Computed values

* PbSi2N4 (space group Cc): GFN1-xTB (tight binding) atomic volume 12 A^3/atom
* Pt5Rh3 (space group I4/mmm): GGA-PBE atomic volume 15 A^3/atom
* Fe2PtPdNi8 (space group Pm): PET-OMat-S (machine-learned potential) atomic volume 12 A^3/atom
* ordered Zn0.25Cd0.75Te (space group P-43m): Stillinger-Weber (force field) atomic volume 33 A^3/atom
* ilmenite-type SnMgO3 (space group R-3): rigid-ion Morse (force field) atomic volume 11 A^3/atom
* TiSrO3 (space group P4mm): GGA-PBEsol atomic volume 12 A^3/atom [lab value: TiSrO3 (Pm-3m): volume 11.91 Å³/atom (diffraction)]
* SnHfCdCuO6 (space group R3): GGA-PBEsol atomic volume 12 A^3/atom
* HfGeO4 (space group Cmmm): GGA-PBEsol atomic volume 11 A^3/atom [lab value: HfGeO4 (I41/a): volume 10.34 Å³/atom (diffraction)]
* Ta3Ge5Si (space group C2): GGA-PBE atomic volume 16 A^3/atom
* PtLaSi3 (space group Fmm2): CHGNet 0.3.0 (machine-learned potential) atomic volume 18 A^3/atom
* GaSc4YN6 (space group C2): r²SCAN atomic volume 12 A^3/atom
* SnGeSi (space group C2/m): GGA-PBEsol atomic volume 25 A^3/atom